Q: What does HSE06 give for Cs2Se (P4/mmm)?
A: The calculated least direct gap is 1.78 eV.

Q: What does HSE06 give for AuKTe (Pmma, no. 51)?
A: The calculated least direct gap is 1.35 eV.

Q: What does r2SCAN+U give for Li2ZnSiO4 (I-42m)?
A: The calculated least direct gap is 4.88 eV.

Q: What does HSE06 give for InSr2CsCl6 (R3, no. 146)?
A: The calculated least direct gap is 4.75 eV.

Q: What does HSE06 give for InAgF4 (P2_1/c, no. 14)?
A: The calculated least direct gap is 2.66 eV.

Q: What does HSE06 give for RbAuS2 (P4/mbm)?
A: The calculated least direct gap is 2.57 eV.

Q: What does HSE06 give for Ruddlesden-Popper ZrBa2S4?
A: The calculated least direct gap is 1.53 eV.

Task: estimate the HSE06 result for AgSbS2 (C2/c, no. 15).
Answer: calculated least direct gap 1.25 eV, density 5.38 g/cm³ and energy above competing phases 45 meV/atom
Experimentally, AgSbS2 (miargyrite, C2/c) has a density of 5.25 g/cm³ (specific gravity of mineral). Experimentally, AgSbS2 (miargyrite, monoclinic, Cc) has a band gap of 1.72 eV (powder, diffuse reflectance spectroscopy).